DFT results

Crystal	Symmetry	Case	measured	Method	Result
tetragonal ZrO<sub>2</sub>(100)	-	t<sub>film</sub> = 21.7 Å	ZrO2 (phase not stated): electron affinity 2.4 eV	HSE06@PBE	electron affinity 1.62 eV
α-cristobalite SiO<sub>2</sub>	P4<sub>1</sub>2<sub>1</sub>2	neutral O vacancy, 24-atom host supercell, Si-rich regime	-	PBEsol	defect formation energy 0.86 eV
HfSTe	P3m1	Cl substituting for S, 1 in 9	-	PBE+D3(BJ)	substitution energy 0.28 eV
LiF	-	neutral Li vacancy, supercell of 54 atoms	undoped LiF (Fm-3m): band gap 14.2 eV	PBE	calculated widest gap near the Fermi level 8.788 eV; calculated gap between filled and empty levels 0.000 eV